First-principles data

* spinel MgRh2O4 (Fd-3m): TASK calculated offset of the lowest direct gap above the band gap from the TASK meta-GGA 0.00 eV
* LaNi2Si2 (I4/mmm), (105) surface, no spin: r2SCAN work function 3.46 eV
* Zr₃InN (#63), N self-interstitial: r2SCAN N–host binding energy for a single guest atom 1.98 eV, change in cell volume induced by one extra nitrogen atom 5.8 Å3, change in total magnetization of the cell upon insertion of one N atom 0.00 μ_B
* Ta₄FeGa (#124): r2SCAN shear modulus of elasticity 117 GPa, modulus of elasticity 294 GPa
* BaSiTeO₆ (#149): HSE06 net spin moment 0.00 μ_B/atom
* Zr₂V₃Ni(213̄0) (#194): r2SCAN work function 3.66 eV
* Hf₄NbN₄(001) (#87): r2SCAN specific surface energy 1.75 J m⁻²
* Li2CaGeO4 (I-42m), (001) surface: r2SCAN+rVV10 valence band maximum below the vacuum level 5.31 eV
* Ag₁₆GaAl₁₅Se₈S₂₄(112) (#1): r2SCAN specific surface energy 0.52 J m⁻²
* K₂HgSnTe₄ (#121), temperature: 300: Boltzmann equation in r2SCAN+rVV10 average κL at 300 K (BTE, r2SCAN) 0.74 W/m·K, lattice thermal conductivity along the least conductive direction at 300 K (BTE, r2SCAN) 0.55 W/m·K, ratio of κL in the most conductive direction to that in the least conductive at 300 K (Boltzmann transport, r²SCAN) 2.01, mean fractional phonon linewidth at T = 300 K from r²SCAN Boltzmann transport calculations 4.48 %, Wigner coherence term as a fraction of the total lattice thermal conductivity at 300 K (r2SCAN, Boltzmann transport) 10.15 %
* CsSmSiS₄ (#19), C at an interstitial site: r2SCAN+rVV10 (remark: 4f moments left out) change in cell volume induced by one extra carbon atom 12.2 Å3, change in total magnetization of the cell upon insertion of one C atom 0.00 μ_B
* galena (PbS) (Fm-3m): vdW-DF3-opt2 ΔHf -0.60 eV/atom; vs observed: formation enthalpy -100.4 kJ/mol (298 K)
* Li₄Pr₃Ge₄(121) (#71): r2SCAN (remark: on (121), O next to Li and Pr, H to Ge and Pr) EFS(H₂O dissociation, adjacent fragments, r²SCAN) -2.35 eV
* Sn₄SeBr₆ (#8): the study of doping limits (r2SCAN+rVV10, against HSE06's band edges) n-type Fermi-level pinning position below the conduction band edge 1.40 eV
* BaNd₂NiO₅ (#71): r2SCAN+U shear modulus of elasticity 63 GPa, modulus of elasticity 163 GPa
* Pd₁₂Cu₆Ga(0001) (#148): r2SCAN (remark: on (0001), O next to Cu and Pd, H to Pd) EFS(H₂O dissociation, adjacent fragments, r²SCAN) -0.40 eV
* In₈SbAs₇ (#216), H at an interstitial site: a hydrogen-like model (on r2SCAN+rVV10's band mass) (remark: a hydrogen-like estimate) EC − ED (HSE06) 0.00 eV, deepest defect level from the nearest band edge (HSE06) 0.00 eV
* Li₂Mn₃I₈ (#166): HSE06 calculated bandgap energy 3.69 eV
* ScAl3N4 (Cm), interstitial C: r2SCAN C–host binding energy for a single guest atom -4.64 eV, change in cell volume induced by one extra carbon atom 13.6 Å3, change in total magnetization of the cell upon insertion of one C atom 2 μ_B
* Pb₂WO₅ (#12): HSE06 calculated bandgap energy 3.84 eV; vs observed: optical gap 3.9 eV (at an unstated temperature, by ultraviolet and visible reflectance, on a powder)
* Ba₅SnMo₄O₁₈ (#5): HSE06 net spin moment 0.00 μ_B/atom
* NaZr₃Te₆ (#162): r2SCAN+rVV10 bulk modulus B0 25 GPa
* ScTa4C4 (P-3m1), (10-13) surface: r2SCAN work function 3.96 eV
* MnFeSi₂ (#71): r2SCAN calculated bandgap energy 0.00 eV
* Zr₁₀Ga₃Sb₃(101̄0) (#189): r2SCAN work function 4.21 eV
* A15 W₃Si(111): r2SCAN specific surface energy 3.01 J m⁻²
* Sr₃In₂P₄ (#58), neutral Sr vacancy: r2SCAN vacancy-induced change in total magnetic moment 0.00 μ_B
* Cu8Ag (I4/mmm), (301) surface: r2SCAN (remark: on (301), next to Cu) dissociative adsorption barrier of gas-phase H₂O (r2SCAN) 0.82 eV, ΔE‡_diss(H₂O*, r²SCAN) 1.17 eV, r²SCAN transition state energy for dissociative chemisorption of H₂O 0.82 eV, EFS(H₂O dissociation, adjacent fragments, r²SCAN) -0.50 eV
* La4Sn5Si2 (P2/m): r2SCAN ΔHf -0.75 eV/atom
* NaMg₂Si₃O₈(OH) (#2), (111̄) surface plane: r2SCAN specific surface energy 1.01 J m⁻²
* Hf₃SnO₈ (#1): r2SCAN ΔHf -3.29 eV/atom
* Ti₇Te (#225): r2SCAN elongation of the Wulff shape 1, flatness of the equilibrium crystal habit 1, area-weighted mean surface energy from the Wulff construction 1.54 J m⁻², energy of formation of a 5 nm nanocrystal 0.088 eV/atom